Calculated properties

We ran r2SCAN+D3(BJ)-ATM+SOC on C14H24Sn2 (space group C2/m) (remark: doubtful) and found that its hole conductivity effective mass (directional harmonic mean) is 2.750 mₑ.
We ran DFT-HSE06 on Be2C3 (space group #58) and found that its electron effective mass m* is 0.33 mₑ.
When HfTa3Nb4 (space group #141) is calculated with DFT-r2SCAN, the volume is 18.5 A^3/atom.
We ran TM on Ca2TaO4 (space group #139) and found that its average DOS within approximately ±0.2 eV of the Fermi level is 0.372 states/eV per atom.
We ran DFT-HSE06 on Ni5Cu (space group #187) and found that its average DOS within approximately ±0.2 eV of the Fermi level is 0.296 states/eV per atom, its spin polarisation in the vicinity of the Fermi level is -24.58 % and its maximum spin magnetic moment on a single atom is 1.058 μ_B.
We ran rev-vdW-DF2 on W (space group Im-3m) and found that its average DOS within approximately ±0.2 eV of the Fermi level is 0.466 states/eV per atom and its mean Fermi speed is 7.976 10⁵ m/s.
When Mn2Pt3 (space group #139) is calculated with MACE-MPA-0 (machine-learned potential) (remark: not the ground state), the ΔHf is -0.35 eV/atom.
When C8H18N2O4 (space group #12) (P = 4 GPa) is calculated with mTASK, the theoretical VBM–CBM gap is 6.45 eV.
When Ti5Pt (space group Cmmm) (+3% uniaxial strain along [010]) is calculated with WC, the average DOS within approximately ±0.2 eV of the Fermi level is 1.238 states/eV per atom.
We ran vdW-DF2 on Co3Sn2S2 (space group #166) ((10-10) biaxial strain, ε∥ = -1.5%, ε⊥ = 0) and found that its average DOS within approximately ±0.2 eV of the Fermi level is 0.447 states/eV per atom, its spin polarisation in the vicinity of the Fermi level is 45.95 % and its maximum spin magnetic moment on a single atom is 0.345 μ_B. In the lab, unstrained Co3Sn2S2 (rhombohedral shandite-type kagome, R-3m) shows an ordered moment of 0.269 μB (for Co, 2 K, neutron powder diffraction).
When LaCu4Sn2 (space group I4/mcm) is calculated with PET-OMat-S (machine-learned potential), the lowest optical-branch frequency at the BZ center (negative for an imaginary mode) is 62.47 1/cm.
We ran PBEsol+DMFT on LiSmPd2P2 (space group P-3m1) and found that its largest local d moment surviving at long times in the paramagnet is 0.021 μ_B, its max. d-shell μ_inst is 0.762 μ_B and its quasi-particle mass in units of the bare band mass is 1.018.
We ran rVV10 on In2AsP (space group P4/mmm) (+0.75% shear strain between [001] and [110]) and found that its average DOS within approximately ±0.2 eV of the Fermi level is 0.635 states/eV per atom.
When Sc4SbS3 (space group #25) is calculated with HISS, the volume is 19.9 A^3/atom.
We ran DFT-r2SCAN on GaAl3As2P2 (space group #6) (uniaxial strain ε = -3% along [010]) and found that its theoretical Eg (direct) is 1.570 eV.
When FeTi2Ga2 (space group #127) is calculated with rSCAN, the net magnetization is 0.24 μB per atom.
When Pd2CuGa (space group #123) (ε_biax = -1.6% in the (001) plane) is calculated with PET-OMat-S (machine-learned potential), the volume is 14.0 A^3/atom.
When SnGe3Se3Te (space group #6) is calculated with rev-vdW-DF2, the hole conductivity effective mass (directional harmonic mean) is 0.344 mₑ.
We ran DFT-PBEsol on SmCo3B2 (space group #191) (uniaxial strain ε = -1.2% along [0001]) and found that its average DOS within approximately ±0.2 eV of the Fermi level is 1.948 states/eV per atom, its spin polarisation in the vicinity of the Fermi level is 72.04 %, its maximum spin magnetic moment on a single atom is 5.287 μ_B, its energy relative to the unstrained structure is 0.629 meV per atom and its uniaxial tensile stress (negative in compression) is -1.152 GPa.
We ran DFT-r2SCAN on cubic SrVO3 (space group Pm-3m) and found that its a-axis length is 3.829 angstrom, its volumetric mass density is 5.520 g/cm3 and its average nearest-neighbor distance is 2.073 angstrom. In experiments on it, a = 3.841 Å (perovskite, powder diffraction).
We ran DFT-r2SCAN on RhAuCd2In2 (space group #123) and found that its ΔHf is -0.24 eV/atom.
When Ag4Sn3Se8 (space group R-3m) (-2.4% biaxial strain in the (11-20) plane) is calculated with DFT-PBEsol, the average DOS within approximately ±0.4 eV of the Fermi level is 0.314 states/eV per atom, the energy relative to the unstrained structure is 7.946 meV per atom and the ⟨σ∥⟩ (tension positive) is -2.080 GPa.
We ran DFT-r2SCAN on ordered Ta0.5Nb0.5B2 (space group #47) and found that its volumetric mass density is 9.567 g/cm3 and its average nearest-neighbor distance is 2.001 angstrom.
When Au2CuSnTe4 (space group I-42m) is calculated with r2SCAN+SOC, the ΔHf is -0.11 eV/atom.